Calculated properties

r2SCAN0 run on triclinic La2Si3O9 in P-1 finished: computed E_g (direct) = 7.26 eV, ρ_calc = 3.94 g/cm^3, E_compound − E_competing phases = 146 meV/atom
HSE06 run on orthorhombic strontium cerium oxide finished: computed E_g (direct) = 4.29 eV, ρ_calc = 5.81 g/cm^3, E_compound − E_competing phases = 15 meV/atom; vs expt.: density 5.81 g/cm³ (orthorhombic perovskite, 298 K, theoretical density from lattice parameters, X-ray diffraction)
HSE06 run on rhombohedral Zr7Ca2O16 in R-3 finished: computed E_g (direct) = 5.62 eV, computed band gap in the presence of spin-orbit coupling = 5.49 eV
HSE06 run on tetragonal Fe2LaSr2O7 in I4/mmm finished: computed E_g (direct) = 1.34 eV
HSE06 run on Al2MoO6 in P42/mnm finished: computed E_g (direct) = 2.21 eV
HSE06 run on Magnéli phase V5O9 finished: computed E_g (direct) = 0.88 eV; vs expt.: band gap 0.2 eV
HSE06 run on AgCuZnGeTe4 in I-4 finished: computed E_g (direct) = 0.35 eV, computed band gap in the presence of spin-orbit coupling = 0.10 eV
r2SCANh run on monoclinic K2Mo3O10 (dipotassium trimolybdate) in C2/c finished: computed E_g (direct) = 4.66 eV, computed band gap in the presence of spin-orbit coupling = 4.65 eV, ρ_calc = 3.59 g/cm^3, E_compound − E_competing phases = -3 meV/atom; vs expt.: density 3.6 g/cm³ (single crystal, experimental density, direct density measurement)
HSE06 run on tetragonal GaNaTe2 in I4/mcm finished: computed E_g (direct) = 1.10 eV, ρ_calc = 4.98 g/cm^3, E_compound − E_competing phases = 9 meV/atom
HSE06 run on monoclinic Pd2Nd5O12 in C2/m (remark: 4f levels left out) finished: computed E_g (direct) = 0.33 eV
HSE06 run on monoclinic SrP2 in P21/c finished: computed E_g (direct) = 1.64 eV; vs expt.: smallest direct gap 1.5 eV (UV-vis spectroscopy)
HSE06 run on orthorhombic HfScNaO4 in Pmc21 finished: computed E_g (direct) = 5.83 eV, computed band gap in the presence of spin-orbit coupling = 5.83 eV
r2SCAN+U run on monoclinic Fe4Mn2BaO11 in Cc finished: computed E_g (direct) = 1.55 eV
HSE06 run on tetragonal Sn2CdBeP4 in I-4 finished: computed E_g (direct) = 1.61 eV, ρ_calc = 4.47 g/cm^3, E_compound − E_competing phases = 35 meV/atom
HSE06 run on rock-salt SrTe in Fm-3m finished: computed E_g (direct) = 3.26 eV; vs expt.: smallest direct gap 3.6 eV (optical spectroscopy)
r2SCANh run on monoclinic RuCuAg2O4 in P2/m finished: computed E_g (direct) = 1.28 eV, ρ_calc = 7.30 g/cm^3, E_compound − E_competing phases = 2 meV/atom
r2SCANh run on rhombohedral Cd4RbP3 in R-3m finished: computed E_g (direct) = 0.74 eV, ρ_calc = 5.15 g/cm^3, E_compound − E_competing phases = -9 meV/atom
HSE06 run on cubic Ba2InTaO6 (barium indium tantalate) in Fm-3m finished: computed E_g (direct) = 5.96 eV
HSE06 run on rhombohedral ordered PbTe0.5Se0.5 in R-3m finished: computed E_g (direct) = 0.94 eV, computed band gap in the presence of spin-orbit coupling = 0.20 eV; vs expt.: PbTe0.5Se0.5 (alloy, Fm-3m): band gap 0.3 eV (300 K, optical gap)
HSE06 run on tetragonal ordered Mg0.25Hg0.25Zn0.5O in I-42m finished: computed E_g (direct) = 1.77 eV
r2SCANh run on tetragonal CdBeSi2As4 in I-4 finished: computed E_g (direct) = 1.97 eV, computed band gap in the presence of spin-orbit coupling = 1.83 eV, ρ_calc = 4.66 g/cm^3, E_compound − E_competing phases = 44 meV/atom
r2SCANh run on tetragonal AlCu2BSe4 in I-4 finished: computed E_g (direct) = 2.58 eV, computed band gap in the presence of spin-orbit coupling = 2.54 eV, ρ_calc = 5.20 g/cm^3, E_compound − E_competing phases = 17 meV/atom
HSE06 run on cubic ordered ZnSe0.75S0.25 in P-43m finished: computed E_g (direct) = 2.51 eV, computed band gap in the presence of spin-orbit coupling = 2.39 eV, ρ_calc = 4.93 g/cm^3, E_compound − E_competing phases = 8 meV/atom
HSE06 run on tetragonal Te5O4F22 in I41/a finished: computed E_g (direct) = 5.38 eV
HSE06 run on tetragonal SnCdCs2Te4 in I-42m finished: computed E_g (direct) = 2.10 eV
r2SCAN+rVV10 run on hexagonal Nb7Li3O19 in P63/m finished: computed E_g (direct) = 2.84 eV
r2SCANh run on monoclinic K2W2O7 (dipotassium ditungstate) in P21/c finished: computed E_g (direct) = 4.32 eV, ρ_calc = 5.81 g/cm^3, E_compound − E_competing phases = -21 meV/atom
HSE06 run on Al2SiTe in I-42d finished: computed E_g (direct) = 1.58 eV, computed band gap in the presence of spin-orbit coupling = 1.45 eV
HSE06 run on CuMg2AlSe4 in I-42m finished: computed E_g (direct) = 2.76 eV
HSE06 run on Ca2MgSi2O7 in P-421m finished: computed E_g (direct) = 6.77 eV
HSE06 run on rhombohedral GdKTe2 in R-3m finished: computed E_g (direct) = 2.00 eV, computed band gap in the presence of spin-orbit coupling = 1.74 eV
HSE06 run on cubic BiAuBa2 in Fm-3m finished: computed E_g (direct) = 1.16 eV